{"formula": "Sn2V", "sg": "P6422", "xc": "PET-OMat-S (machine-learned potential)", "volume [A^3/atom]": 19.8, "measured": "Sn2V (Fddd): volume 20.24 Å³/atom (diffraction)"}
{"formula": "IrCo2Ni2Al5", "sg": "P4mm", "case": "(110) surface, 4.1 Å film", "xc": "r2SCAN+rVV10", "remark": "doubtful: it includes the strain energy of another functional's geometry", "surface energy [J/m²]": 2.28}
{"formula": "CaSrNF", "sg": "R3m", "case": "(11-20) surface, 7.2 Å film", "xc": "HSE06", "surface energy [J/m²]": 1.00}
{"formula": "CdPo (cadmium polonide)", "sg": "F-43m", "case": "(110) surface, 11.8 Å film", "xc": "HSE06", "theoretical direct gap Eg,dir [eV]": 1.166}
{"formula": "AgCu2AlS4", "sg": "I-42m", "case": "Cd substituting for Al, 1 in 4", "xc": "r2SCAN", "DOS within ~0.4 eV of EF [states/eV per atom]": 0.650}
{"formula": "InAu2SnBi", "sg": "C2/m", "case": "(001) surface, 8.1 Å film", "xc": "r2SCAN", "mean nearest-neighbour (NN) spacing [Å]": 2.804, "height difference between the highest and lowest nuclei in the film [Å]": 5.742, "shortest interatomic contact [Å]": 2.757}
{"formula": "PtY2Si", "sg": "P21/m", "xc": "PBEsol", "lowest Γ-point phonon frequency excluding acoustic modes (imaginary reported as negative) [cm^-1]": 66.68}
{"formula": "GaAu2BaGe", "sg": "Cmme", "xc": "HSE06", "DOS within ~0.4 eV of EF [states/eV per atom]": 0.412}
{"formula": "InTe", "sg": "I4/mcm", "case": "(101) surface, 5.4 Å film", "xc": "MS2", "theoretical direct gap Eg,dir [eV]": 0.640, "measured": "bulk InTe (I4/mcm): band gap 0.22 eV (polycrystal, optical absorption)"}
{"formula": "Al4CuIr2", "sg": "R-3m", "case": "(0001) surface, 13.3 Å film", "xc": "HLE17", "electron work function [eV]": 4.55}
{"formula": "NiCdRb2F6", "sg": "Fm-3m", "xc": "HSE06", "remark": "not the ground state", "theoretical maximum gap around the Fermi energy [eV]": 5.395, "theoretical occupied-unoccupied gap [eV]": 5.395, "highest spin magnetic moment among all atomic sites [μB]": 1.796}
{"formula": "Bi2La7SbN2", "sg": "I4/mmm", "case": "As_Bi, 1 in 4", "xc": "PET-OMat-S (machine-learned potential)", "energy of substitution [eV]": -0.28}
{"formula": "Al2Cu3Au", "sg": "I41/amd", "case": "(001) surface, 5.7 Å film", "xc": "r2SCAN", "remark": "doubtful", "DOS within ~0.2 eV of EF [states/eV per atom]": 0.262}
{"formula": "Al2CuCr", "sg": "P4/mmm", "xc": "LDA", "DOS within ~0.4 eV of EF [states/eV per atom]": 0.608, "spin polarization P close to the Fermi level [%]": 8.20, "highest spin magnetic moment among all atomic sites [μB]": 1.087}
{"formula": "Al5CuNi2", "sg": "R3m", "xc": "EAM (force field)", "remark": "doubtful: it relaxed to a cell whose proportions differ from the given one's by over 8%; without LO-TO splitting", "highest optical phonon frequency at Γ [cm^-1]": 299}
{"formula": "niobium gallium carbide MAX phase", "sg": "P63/mmc", "case": "N_C, 1 in 8", "xc": "PBEsol", "DOS within ~0.4 eV of EF [states/eV per atom]": 0.405}
{"formula": "ordered Cd0.8Hg0.2S0.8Te0.2", "sg": "Imm2", "case": "(100) surface, 8.5 Å film", "xc": "HSE06", "ionization potential [eV]": 5.74}
{"formula": "Si2Te2I", "sg": "P-1", "xc": "mTASK", "harmonic average of the effective mass of holes over crystal directions [m_e]": 0.611}
{"formula": "Al4Ni2ScCa", "sg": "Amm2", "xc": "HSE06", "DOS within ~0.4 eV of EF [states/eV per atom]": 0.375}
{"formula": "Ag5ZrMg4", "sg": "P4/mmm", "case": "(101) surface, 12.4 Å film", "xc": "HSE06", "remark": "doubtful", "DOS within ~0.2 eV of EF [states/eV per atom]": 0.382}
{"formula": "Fe4NiAl5", "sg": "P4/mmm", "case": "(110) surface, 4.0 Å film", "xc": "HSE06", "remark": "doubtful", "electron work function [eV]": 4.44}
{"formula": "AlCu3S4", "sg": "I-42m", "case": "neutral V_Cu (site 2 of 2), 40-atom cell", "xc": "HISS", "DOS within ~0.4 eV of EF [states/eV per atom]": 0.528}
{"formula": "AlPtW4Nb2", "sg": "Pm", "xc": "r2SCAN+rVV10", "remark": "doubtful: it includes the strain energy of another functional's geometry", "ΔHf [eV per atom]": -0.11}
{"formula": "ordered Hf0.6Ti0.4S2", "case": "Se_S (site 3 of 5) in a sheet, 1 in 20", "xc": "HISS", "conduction band minimum below the vacuum level [eV]": 5.30}